CaPd2Sn intermetallic [R-3m, No. 166], +1.5% uniaxial strain along [1-100]
functional: LDA (VWN)
N(E) within ~0.2 eV of EF: 0.504 states/eV per atom
average vF: 7.065 10⁵ m/s

BaLu2O4 [Fd-3m]
functional: RS-DDH
calculated E_gap: 5.3 eV

NbAg3S2TeSe [Cm, No. 8], +2% biaxial strain in the (001) plane
functional: r2SCAN meta-GGA
remark: without LO-TO splitting
maximum zone-center phonon frequency (no LO-TO splitting): 393 cm⁻¹

zirconium molybdenum selenide (ZrMoSe4) [Pmmn, No. 59], on the lattice of ZrMoS4
functional: rVV10
remark: without LO-TO splitting
maximum zone-center phonon frequency (no LO-TO splitting): 299 cm⁻¹

molybdenum nitride (MoN) [P6_3/mmc, No. 194], -1.2% biaxial strain in the (10-10) plane
functional: rMS-RPBEl
calculated E_gap: 0.0 eV
lab value: unstrained MoN (P63mc): band gap 0 eV (a metal, no gap)

ZrMo2SiC4 [P3m1]
functional: DFT (PBEsol)
elastic stiffness constant C33: 308.7 GPa
elastic stiffness constant C44: 64.16 GPa
Poisson's ratio from the Hill-averaged bulk and shear moduli: 0.339
isotropic aggregate VP: 7.159 km/s
shear sound speed (polycrystalline): 3.537 km/s
θD from the mean sound velocity: 507.2 K

Ga2Te2BrI [Cm, No. 8]
functional: HSE06+D3
mass density: 4.652 g/cc
mean nearest-neighbour (NN) spacing: 2.492 angstrom
length of lattice vector a: 15.60 angstrom
cell length b: 4.132 angstrom
unit-cell edge length c: 7.321 angstrom
lattice parameter β (conventional cell): 114.5 °

CdO [F-43m], at 3 GPa
functional: PET-OMat-S (machine-learned potential)
volume: 17 Å^3/atom
lab value: CdO (Fm-3m) at ambient pressure: volume 12.95 Å³/atom (diffraction)

V2Co intermetallic [I4/mcm, No. 140]
functional: HSE06 hybrid DFT
bulk modulus: 236 GPa

Hf3CP2 [Immm, No. 71]
functional: HSE06 hybrid DFT
remark: without LO-TO splitting
maximum zone-center phonon frequency (no LO-TO splitting): 531 cm⁻¹

Al2Cu2RhPtTi2 [P-4m2, No. 115]
functional: DFT (PBEsol)
bulk modulus: 179 GPa

Al4AsSe3 [I4/mmm, No. 139]
functional: DFT-LDA
N(E) within ~0.2 eV of EF: 0.309 states/eV per atom